Computed values

Task: estimate the PET-MAD-S 1.6 (machine-learned potential) result for LiCuHBr [R3m].
Answer: elastic constant C44 8.87 GPa

Task: estimate the PET-OMat-S (machine-learned potential) result for Fe3Pd [P-3m1, #164].
Answer: elastic constant C44 67.02 GPa

Q: What does PBEsol give for LaBi [Fm-3m] (on the lattice of LaSb)?
A: The elastic constant C44 is 15.12 GPa.

Task: estimate the MACE-MPA-0 (machine-learned potential) result for InB5N6 [P3m1, #156].
Answer: elastic constant C44 97.08 GPa

Task: estimate the PET-OMat-S (machine-learned potential) result for TaVRh2 [P4/mmm, #123].
Answer: elastic constant C44 114.3 GPa, Poisson's ratio (Hill average) 0.323, longitudinal speed of sound in a polycrystal 5.263 km/s, transverse speed of sound in a polycrystal 2.691 km/s and elastic Debye temperature 365.6 K

Task: estimate the PET-OMat-S (machine-learned potential) result for Hf4VN3 [P63/mmc].
Answer: elastic constant C44 77.02 GPa, Poisson's ratio (Hill average) 0.298, longitudinal speed of sound in a polycrystal 4.810 km/s, transverse speed of sound in a polycrystal 2.581 km/s and elastic Debye temperature 359.4 K

Task: estimate the WC result for rock-salt ZrN [Fm-3m, #225].
Answer: elastic constant C44 118.3 GPa, Poisson's ratio (Hill average) 0.252, longitudinal speed of sound in a polycrystal 8.022 km/s, transverse speed of sound in a polycrystal 4.619 km/s and elastic Debye temperature 668.4 K
In the lab, ZrN (Fm-3m) shows a C44 of 138 GPa (295 K, neutron scattering), a Poisson's ratio of 0.25 and a Debye temperature of 515 K (B1, calorimetric, computed per mole of metal atoms only, low-temperature specific heat).

Q: What does optB88-vdW give for TiN [Fm-3m, #225] (keeping the ZrN lattice)?
A: The elastic constant C44 is 123.6 GPa, the Poisson's ratio (Hill average) is 0.130, the longitudinal speed of sound in a polycrystal is 6.724 km/s, the transverse speed of sound in a polycrystal is 4.385 km/s and the elastic Debye temperature is 622.9 K.
Experiment gives unstrained TiN (cubic, Fm-3m) a Poisson's ratio of 0.19. Experiment gives unstrained TiN (rock-salt (B1), Fm-3m) a Debye temperature of 636 K.

Q: What does PBE give for AuGa2 [Fm-3m]?
A: The elastic constant C44 is 12.52 GPa, the Poisson's ratio (Hill average) is 0.425, the longitudinal speed of sound in a polycrystal is 3.023 km/s, the transverse speed of sound in a polycrystal is 1.094 km/s and the elastic Debye temperature is 136.1 K.
Experiment gives it a Debye temperature of 192 K (CaF2 type, calorimetric, from 1.4-4.2 K heat capacity, low-temperature calorimetry).

Q: What does MACE-MPA-0 (machine-learned potential) give for Cu9InSnSb [P4mm]?
A: The elastic constant C44 is 32.66 GPa, the Poisson's ratio (Hill average) is 0.363, the longitudinal speed of sound in a polycrystal is 4.111 km/s, the transverse speed of sound in a polycrystal is 1.905 km/s and the elastic Debye temperature is 261.6 K.

Q: What does PET-MAD-S 1.6 (machine-learned potential) give for TaNb6P7 [P-6m2, #187]?
A: The elastic constant C44 is 163.2 GPa.

Task: estimate the PET-OMat-S (machine-learned potential) result for Ti2Nb2VN5 [I4mm, #107].
Answer: elastic constant C44 40.87 GPa

Q: What does MACE-MPA-0 (machine-learned potential) give for ordered SnS0.5Se0.5 [R-3m, #166] (keeping the Pb2SSe lattice)?
A: The elastic constant C44 is 25.83 GPa, the Poisson's ratio (Hill average) is 0.262, the longitudinal speed of sound in a polycrystal is 3.488 km/s, the transverse speed of sound in a polycrystal is 1.982 km/s and the elastic Debye temperature is 214.2 K.

Task: estimate the PET-OMat-S+D3(BJ) (machine-learned potential) result for InVC2 [P6_3mc, #186].
Answer: elastic constant C44 23.26 GPa, Poisson's ratio (Hill average) 0.383, longitudinal speed of sound in a polycrystal 5.939 km/s, transverse speed of sound in a polycrystal 2.584 km/s and elastic Debye temperature 362.3 K

Q: What does PET-OMat-S (machine-learned potential) give for Li6CSe [P-6m2]?
A: The elastic constant C44 is 13.81 GPa, the Poisson's ratio (Hill average) is 0.285, the longitudinal speed of sound in a polycrystal is 5.385 km/s, the transverse speed of sound in a polycrystal is 2.952 km/s and the elastic Debye temperature is 412.8 K.

Task: estimate the PET-OMAD-S (machine-learned potential) result for ordered CdS0.5Te0.5 [R-3m, #166].
Answer: elastic constant C44 31.48 GPa, Poisson's ratio (Hill average) 0.338, longitudinal speed of sound in a polycrystal 3.708 km/s, transverse speed of sound in a polycrystal 1.833 km/s and elastic Debye temperature 214.6 K